bcc Co
functional: DFT-LDA
DOS within ~0.2 eV of EF: 1.564 states/eV per atom
average vF: 2.918 10⁵ m/s
max. atomic spin moment ms: 1.603 μ_B
total energy relative to the hexagonal close-packed (A3) phase: 144.8 meV atom⁻¹
expt.: Co (Im-3m): ordered moment 1.7 μB (film, for Co)

WN (P63/mmc)
functional: SCAN
DOS within ~0.2 eV of EF: 0.284 states/eV per atom

WTaS4 (P-6m2)
functional: PBE+D3(BJ)
DOS within ~0.2 eV of EF: 0.388 states/eV per atom

TiBiSc2O6 (R32), at 4 GPa
functional: AM05+U
remark: doubtful
DOS within ~0.2 eV of EF: 0.230 states/eV per atom
spin polarization near EF: 37.84 %

HfTaCN (R3m)
functional: DFT-LDA
DOS within ~0.2 eV of EF: 0.286 states/eV per atom
average vF: 7.964 10⁵ m/s

ZnTi3 (Pmm2), -1.5% biaxial strain parallel to (001)
functional: WC
DOS within ~0.2 eV of EF: 1.067 states/eV per atom
average vF: 1.575 10⁵ m/s
E_strained − E_unstrained: 4.769 meV atom⁻¹
average in-plane stress (σxx + σyy)/2 (tensile > 0): -3.009 GPa

Pd4SiGe (P-6m2)
functional: WC
DOS within ~0.2 eV of EF: 0.472 states/eV per atom

VZrSi2 (Pmn21)
functional: AM05
DOS within ~0.2 eV of EF: 0.658 states/eV per atom

PbSi3C2Ge2 (Cm)
functional: GGA-PBEsol
DOS within ~0.2 eV of EF: 0.248 states/eV per atom

Ag5LiGe2 (Pm)
functional: GGA-PBEsol
DOS within ~0.2 eV of EF: 0.269 states/eV per atom

A15 V3Si, -3% biaxial strain parallel to (111)
functional: r2SCAN meta-GGA
DOS within ~0.2 eV of EF: 1.214 states/eV per atom
E_strained − E_unstrained: 21.37 meV atom⁻¹
average in-plane stress (σxx + σyy)/2 (tensile > 0): -10.51 GPa

Cd3Pd (Pm-3m), uniaxial strain ∥ [001]: +1.5%
functional: revTPSS
DOS within ~0.2 eV of EF: 0.303 states/eV per atom
average vF: 11.89 10⁵ m/s